Within DFT-HSE06, BeZn3Se4 (space group P-43m, #215) (uniaxial strain ε = -1.5% along [001]) is found to have a mean atomic volume of 21.4 A^3/atom. Ti2CN (space group P-3m1, #164) (ordering with P-3m1 symmetry, 100% of pairs unlike) was studied in DFT-PBEsol, where its mean atomic volume equals 9.7 A^3/atom. Na4GaCl5 (space group C2/m) (+2% biaxial strain in the (001) plane) was studied in SevenNet-l3i5 (machine-learned potential), where its mean atomic volume equals 24.8 A^3/atom. zircon-type ScPO4 (space group I41/amd) (+0.8% uniaxial strain along [100]) was studied in DFT-r2SCAN, where its mean atomic volume equals 10.6 A^3/atom. Experimentally, unstrained ScPO4 (I41/amd) has a volume of 10.50 Å³/atom (diffraction). YGaH6 (space group Fm-3m, #225) was studied in AM05, where its mean atomic volume equals 14.5 A^3/atom. Within MACE-MPA-0 (machine-learned potential), Hf2Nb2Ge3 (space group R-3m, #166) is found to have a mean atomic volume of 19.5 A^3/atom. Within DFT-PBEsol, ordered In0.75Ga0.25P (space group R-3m, #166) (1.5 GPa) is found to have a mean atomic volume of 19.0 A^3/atom. Within DFT-PBEsol, Ag2CdSnTeS2Se (space group Cm, #8) (uniaxial strain ε = +1.2% along [010]) is found to have a mean atomic volume of 26.7 A^3/atom. picotpaulite (Fe2TlS3) was studied in DFT-PBEsol, where its mean atomic volume equals 19.0 A^3/atom. In experiments on Fe2TlS3 (Cmcm), the volume is 22.03 Å³/atom (diffraction). NaBiSn2O6 (space group P4/mmm, #123) was studied in r²SCAN+rVV10, where its mean atomic volume equals 13.0 A^3/atom. Ta2WSiC4 (space group P3m1) (+2.25% biaxial strain in the (0001) plane) was studied in DFT-PBEsol, where its mean atomic volume equals 13.0 A^3/atom. Ac2SeTeCl2 (space group P-3m1) was studied in SevenNet-l3i5 (machine-learned potential), where its mean atomic volume equals 30.6 A^3/atom. AuCu3 (space group Pmm2, #25) was studied in AM05, where its mean atomic volume equals 13.0 A^3/atom. When AuCu3 (Pm-3m) is measured, the volume is 13.08 Å³/atom (diffraction). Na2ScSbTe4 (space group P2/m) was studied in PET-OMat-S (machine-learned potential), where its mean atomic volume equals 31.0 A^3/atom. Within DFT-PBEsol, Mn2Fe5Al (space group I4/mmm, #139) is found to have a mean atomic volume of 10.8 A^3/atom. Within DFT-r2SCAN, NbW5Mo (space group Fmm2, #42) ((010) plane strained biaxially by -2%) is found to have a mean atomic volume of 15.7 A^3/atom. Within DFT-r2SCAN, Na2UF8 (space group I4/mmm, #139) ((001) plane strained biaxially by +2.4%) is found to have a mean atomic volume of 14.9 A^3/atom. Within rev-vdW-DF2, PbH4 (space group C2/c, #15) is found to have a mean atomic volume of 15.8 A^3/atom. SrMgAl3 (space group I-4m2) was studied in HISS, where its mean atomic volume equals 23.5 A^3/atom. In4Sn4SbAs3 (space group P-43m, #215) was studied in AM05, where its mean atomic volume equals 28.8 A^3/atom. Within DFT-HSE06, Ti8AsP3Sb4 (space group I4/mmm, #139) is found to have a mean atomic volume of 18.7 A^3/atom. Within PET-MAD-S 1.6 (machine-learned potential), OsSn2 (space group I4/mcm) is found to have a mean atomic volume of 19.6 A^3/atom. monoclinic Ga2S3 (space group Cc) was studied in DFT-HSE06, where its mean atomic volume equals 22.0 A^3/atom. As measured, it has a volume of 21.34 Å³/atom (294 K, diffraction). Within r²SCAN+D3(BJ)-ATM, NaLi2AgI4 (space group I-4) is found to have a mean atomic volume of 35.2 A^3/atom.